Task: estimate the DFT-PBEsol result for ScCdInO4 [R3m].
Answer: effective mass of electrons 0.24 mₑ

Task: estimate the AM05 result for W3Mo [P2/m] ((100) in-plane biaxial strain of -0.8%).
Answer: average DOS within approximately ±0.2 eV of the Fermi level 0.485 states/eV per atom and average electron speed at the Fermi level 7.397 10⁵ m/s

Q: What does LAK give for Co3Ni5Si8 [Pm]?
A: The average DOS within approximately ±0.4 eV of the Fermi level is 0.301 states/eV per atom.

Task: estimate the WC result for Zr8C3N5 [C2/m] (C2/m atomic arrangement with 29% mixed pairs) (remark: doubtful: it includes the strain energy of another functional's geometry).
Answer: energy relative to the Cm ordering 9.731 meV atom⁻¹

Task: estimate the HSE06@PBE result for a sheet of Ga2TeSe (remark: doubtful).
Answer: electron affinity (EA) 3.5 eV

Q: What does vdW-DF-cx give for Zn2Hg2S2TeSe [Pm] ((001) in-plane biaxial strain of -1%)?
A: The computed smallest direct gap is 0.151 eV.

Q: What does DFT-PBEsol give for WMoO6 [P4/mmm] (external pressure of 4 GPa)?
A: The atomic volume is 13 A^3/atom.

Task: estimate the PET-OMat-S (machine-learned potential) result for AsGa3N4 [P3m1].
Answer: formation enthalpy -0.1 eV per atom

Task: estimate the PBE+D3(BJ) result for TaReS3Se [P3m1].
Answer: D_calc 8.049 g/cm3, ⟨dNN⟩ 2.447 Å, lattice parameter a 3.301 Å, unit-cell parameter c 11.86 Å and average of the 6 shortest interatomic distances from the Ta site 2.516 Å

Q: What does r2SCAN+D3(BJ) give for CdHgTe2 [P-4m2]?
A: The elastic stiffness c33 is 52.84 GPa, the elastic stiffness c44 is 19.89 GPa, the Poisson's ratio (Hill) is 0.355, the longitudinal wave velocity of the polycrystalline aggregate is 3.008 km/s, the polycrystalline transverse sound velocity is 1.427 km/s and the θD^el is 146.3 K.

Q: What does DFT-PBEsol give for Mn3Fe8Co [R32] (-1.5% strain applied along the [1-100] axis)?
A: The atomic volume is 10 A^3/atom.

Q: What does rev-vdW-DF2 give for CrFeCl4 [Cm] ((001) in-plane biaxial strain of +2.4%)?
A: The first-shell Fe bond distance (max.) is 2.531 Å and the lattice strain perpendicular to the (001) planes is -1.780 %.

Q: What does PET-MAD-S 1.6+D3(BJ) (machine-learned potential) give for InGaSe2 [P3m1] (+1.5% strain applied along the [11-20] axis)?
A: The atomic volume is 27 A^3/atom.

Q: What does DFT-PBE give for YLuO3 [P3m1]?
A: The atomic volume is 13 A^3/atom.

Task: estimate the PBE+D3(BJ) result for rhombohedral antimony triiodide.
Answer: lattice parameter a 7.387 Å, unit-cell parameter c 20.47 Å, D_calc 5.175 g/cm3, ⟨dNN⟩ 3.017 Å, shortest Sb nearest-neighbour distance 3.017 Å and first-shell Sb bond distance (max.) 3.049 Å
In experiments on SbI3 (R-3), a = 7.48, c = 20.9 Å (diffraction) and the density is 4.85 g/cm³ (hexagonal, 297 K).

Task: estimate the PBE+D3(BJ) result for Ta2WMoS8 [Cm] ((001) in-plane biaxial strain of +0.8%).
Answer: atomic volume 18 A^3/atom